First-principles data

HSE06 gives In6WO12 [R-3] (-3% biaxial strain in the (0001) plane) a calculated minimum direct band gap of 3.836 eV.

HSE06 gives Sc5Al2N7 [R-3m] a calculated minimum direct band gap of 2.445 eV.

HSE06 gives TaIrGe [F-43m] (on the lattice of TaIrSi) a calculated minimum direct band gap of 2.500 eV.

M11 predicts that ScAl2CNO [R-3m] (+3% uniaxial strain along [11-20]) (remark: doubtful: the k-mesh, or the interpolation on it, may be too coarse) has a calculated minimum direct band gap of 8.810 eV.

HSE06+D3 gives B2Cl3I3 [P-6] a calculated minimum direct band gap of 4.076 eV.

PBEsol gives Sr2PCl [R-3m] a calculated minimum direct band gap of 1.448 eV.

HSE06 predicts that zinc-blende gallium antimonide [F-43m] (+0.75% shear strain between [110] and [001]) has a calculated minimum direct band gap of 0.740 eV. Experiment gives unstrained GaSb (zincblende, F-43m) a band gap of 0.7 eV (300 K).

HSE06 predicts that In5PAs2Sb2 [Imm2] has a calculated minimum direct band gap of 0.312 eV.